{"compound": "Au2PdZn", "space_group": "P4/mmm", "method": "HSE06", "remark": "without LO-TO splitting", "highest phonon wavenumber at q = 0 (without LO–TO splitting) [cm^-1]": 175}
{"compound": "MgZrTeO6", "space_group": "P312", "system": "(11-20) biaxial strain, ε = +2%", "method": "PBEsol", "E_strain [meV/atom]": 4.847, "direction-averaged in-plane stress σip (positive for tension) [GPa]": 3.030}
{"compound": "Sr2PdCu", "space_group": "R3m", "method": "MACE-MPA-0 (machine-learned potential)", "remark": "without LO-TO splitting", "highest phonon wavenumber at q = 0 (without LO–TO splitting) [cm^-1]": 176}
{"compound": "AgF3", "space_group": "P6_322", "system": "at the lattice parameters of CuF3", "method": "MACE-MPA-0 (machine-learned potential)", "lowest zone-centre optic mode frequency (negative when imaginary) [cm^-1]": 110.4}
{"compound": "CaGeO2S", "space_group": "P4mm", "method": "LAK", "ΔHf [eV per atom]": -2.07}
{"compound": "Au3Zn", "space_group": "P4/mmm", "method": "r2SCAN", "ρλ figure of merit for basal-plane transport [10⁻¹⁶ Ω m²]": 8.819, "c-axis resistivity–mean free path product [10⁻¹⁶ Ω m²]": 9.595}
{"compound": "Ni2AgSb", "space_group": "Fm-3m", "system": "at the lattice parameters of Ni2CuSb", "method": "BEEF-vdW", "lowest zone-centre optic mode frequency (negative when imaginary) [cm^-1]": 172.4}
{"compound": "Sc4Ru3In", "space_group": "P4/mmm", "method": "PBEsol", "ΔHf [eV per atom]": -0.52}
{"compound": "1T-TiTe2", "space_group": "P-3m1", "experiment": "band gap 0 eV (metallic, no gap)", "method": "HSE06+D3(BJ)", "theoretical bandgap [eV]": 0.00}
{"compound": "In3GaP3Sb", "space_group": "R3m", "system": "at the lattice parameters of In3GaAs3Sb", "method": "HISS", "theoretical bandgap [eV]": 0.68}
{"compound": "BaSrSn2N4", "space_group": "I-4", "method": "PBEsol", "theoretical bandgap [eV]": 1.23}
{"compound": "InHCl", "space_group": "I4/mmm", "system": "at 6 GPa", "method": "evGW@r2SCAN", "theoretical smallest valence-to-conduction band gap at the same k-point [eV]": 4.081}
{"compound": "InAl4SbAs4", "space_group": "Imm2", "method": "MS-B86bl", "theoretical smallest valence-to-conduction band gap at the same k-point [eV]": 1.188}
{"compound": "BSCl", "space_group": "P2_1/m", "method": "rVV10", "average volume per atom [Å3/atom]": 18.6}
{"compound": "Sn3S2Se4", "space_group": "P3m1", "system": "+1% [0001] uniaxial strain, lateral dimensions fixed", "method": "HSE06+D3(BJ)", "theoretical smallest valence-to-conduction band gap at the same k-point [eV]": 1.717, "E_strain [meV/atom]": 0.286, "longitudinal stress in uniaxial tension (+) or compression (−) [GPa]": 0.360}
{"compound": "3R-MoS2", "system": "uniaxial strain ε = +2% along [1-100]", "method": "r2SCAN+D3(BJ)", "lowest zone-centre optic mode frequency (negative when imaginary) [cm^-1]": 285.0}
{"compound": "GaVO4", "space_group": "P2/c", "method": "HSE06", "theoretical bandgap [eV]": 2.84}
{"compound": "PtMnTe4", "space_group": "P2/m", "method": "rVV10", "remark": "not the ground state", "density of electronic states g(E) within roughly 0.2 eV on either side of the Fermi level [states/eV per atom]": 0.557, "spin polarization around the Fermi energy [%]": -13.67, "largest single-site spin moment (m_max) [Bohr magnetons]": 3.101}
{"compound": "IrInS", "space_group": "Pmn2_1", "method": "HSE06", "theoretical bandgap [eV]": 1.04}
{"compound": "AlIn3S6", "space_group": "Cm", "method": "PBEsol", "theoretical bandgap [eV]": 1.80}
{"compound": "Ir3Ga2Al", "space_group": "P4/mmm", "method": "HSE06", "lowest zone-centre optic mode frequency (negative when imaginary) [cm^-1]": 73.02}
{"compound": "InAsS4", "space_group": "I-4", "method": "r2SCAN", "lowest zone-centre optic mode frequency (negative when imaginary) [cm^-1]": 75.84, "average high-frequency dielectric constant": 5.236, "directionally averaged long-wavelength refractive index": 2.288, "refractive index difference ne − no": 0.059}
{"compound": "HfCoNiSi3", "space_group": "R3m", "system": "at 6 GPa", "method": "r2SCAN+rVV10", "density of electronic states g(E) within roughly 0.2 eV on either side of the Fermi level [states/eV per atom]": 0.311}
{"compound": "h-BN", "space_group": "P6_3/mmc", "system": "uniaxial strain ε = +1% along [11-20]", "method": "r2SCAN+rVV10", "E_strain [meV/atom]": 2.303, "longitudinal stress in uniaxial tension (+) or compression (−) [GPa]": 8.710}
{"compound": "Sn2Ge3Se2TeS2", "space_group": "Cm", "method": "LDA", "remark": "doubtful: the gap is so narrow that the bands may be inverted", "orientationally averaged effective hole mass (harmonic average) [m₀]": 0.164}
{"compound": "ZrSe5", "space_group": "Cmcm", "method": "SCAN+rVV10", "average volume per atom [Å3/atom]": 26.3}
{"compound": "Mg6ZrTe8", "space_group": "Fm-3m", "method": "PBEsol", "ΔHf [eV per atom]": -0.80}
{"compound": "MgHgTe2", "space_group": "P-4m2", "method": "HSE06", "a-axis length [angstrom]": 4.622, "c lattice constant [angstrom]": 6.464, "density ρ [g cm⁻³]": 5.773, "avg. NN distance rNN [angstrom]": 2.809, "average nearest-neighbor distance around Te (CN = 4) [angstrom]": 2.820}
{"compound": "Fr2Cs3HBr4", "space_group": "Cm", "method": "optPBE-vdW", "CBM effective mass [m₀]": 0.59}
{"compound": "Ga4PSb3", "space_group": "Cm", "system": "(001) biaxial strain, ε = -2.4%", "method": "PBEsol", "lowest zone-centre optic mode frequency (negative when imaginary) [cm^-1]": 30.08}
{"compound": "Ni6InSb", "space_group": "P-6m2", "method": "r2SCAN", "a-axis length [angstrom]": 5.246, "c lattice constant [angstrom]": 4.205, "density ρ [g cm⁻³]": 9.753, "avg. NN distance rNN [angstrom]": 2.538}
{"compound": "PdGa", "space_group": "Pm-3m", "method": "WC", "density of electronic states g(E) within roughly 0.2 eV on either side of the Fermi level [states/eV per atom]": 0.333, "avg. Fermi velocity vF [10⁵ m/s]": 8.833}